When orthorhombic NbAu (#67) is calculated with DFT (PBEsol), the calculated energy gap is 0.0 eV.
When Ba6Bi3IBr2 (C2/m) is calculated with hybrid DFT (HSE06), the V/N is 45 A^3/atom.
When monoclinic ZnAl2ZrN4 (#6) is calculated with DFT (PBEsol), the V/N is 12 A^3/atom.
We ran DFT (PBEsol) on NaKSe (R-3m) and found that its V/N is 34 A^3/atom. When NaKSe (Pnma) is measured, the volume is 28.00 Å³/atom (diffraction).